Crystal	Symmetry	Case	measured	Method	Cell volume per atom [A^3/atom]
RbKAgAs	P2_1/m	-	-	DFT-r2SCAN	31.4
PdNi2Al	P4/mmm	at 7.5 GPa	-	DFT-r2SCAN	11.8
Mg3Y6Cu2Ni	Cmmm	-	-	MACE-MPA-0 (machine-learned potential)	24.1
10H-SiC	P3m1	at 12 GPa	SiC (P3m1) at ambient pressure: volume = 10.34 Å³/atom (diffraction)	GFN1-xTB (tight binding)	10.7